Simulation summary

Within PBEsol, Hg3SeTe2 (Imm2) is found to have a volume of 32.6 Å³/atom.

Within r2SCAN, BN (F4̄3m) (remark: without LO-TO splitting) is found to have a highest-frequency Γ mode without LO–TO splitting of 1043 cm-1. Measurements on BN (F-43m) find a highest zone-centre phonon of 1056 cm⁻¹ (zinc blende (cubic), Raman scattering).